How well do first-principles methods describe Nd2SiO5 (P21/c)?

Lattice thermal conductivity at 300 K
- lab: 2.26 W/(m K) (thermal conductivity, polycrystal, 295 K, hot disk)
- calculated, r2SCAN: 3.3 W/(m K)
- calculated, Boltzmann equation in the hybrid HSE06: 3.39 W/(m K)